Calculated properties

Calculations on the SrMgAgSn2(100) surface (space group I-4m2) (film 9.2 angstroms in thickness) with r²SCAN (remark: doubtful) yield an electron work function of 3.60 eV. With CAM-B3LYP, we obtain for ordered Ag2CdSi0.5Ge0.5S4 (space group Pm) a strong optical absorption onset E_onset at 10 μm⁻¹ of 5.692 eV, a reflectance at 589 nm of 12.58 %, a refractive index at 589 nm of 2.099, an extinction coefficient k at 589 nm of 0.000, a refractive index at 193 nm of 2.690 and an extinction coefficient k at 193 nm of 0.327. With HSE, we obtain for Ir substituting for W in wolframite-type MgWO4 (space group P2/c) (1 in 8) an a of 4.680 Å, a b of 5.673 Å, a unit-cell parameter c of 4.934 Å, a doped-site bond distance d_avg, averaged over the 6 nearest neighbours of 1.923 Å and a volume change per atom of -0.116 %. Calculations on SrMn2Sb2 (space group P-3m1) with r²SCAN yield an a of 4.587 Å and a unit-cell parameter c of 7.755 Å. In experiments on it, a = 4.589, c = 7.753 Å (trigonal CaAl2Si2-type, 300 K, hexagonal setting, powder XRD). Calculations on the neutral carbon vacancy in CsBC4N4 (space group C2/c) (vs. pure elements, 40 atoms/cell) with DFT-LDA (remark: doubtful: it includes the strain energy of another functional's geometry) yield a defect formation enthalpy ΔHf of 2.86 eV. With r²SCAN, we obtain for the (10-10) surface of MgNi2In (space group P63/mmc) (11.1 Å film) an avg. NN distance rNN of 2.462 Å, a film thickness measured between the outermost atomic centers of 9.745 Å and a shortest interatomic distance of 2.346 Å. Calculations on substitutional ruthenium on the tantalum site in Ta2Si (space group I4/mcm) (1 out of 16) with GGA-PBEsol yield a density of states within about 0.4 eV of the Fermi energy of 0.597 states/eV per atom. Calculations on RbK2OCl (space group P4/mbm) with r2SCAN-L yield an electron effective mass m* of 0.41 m₀.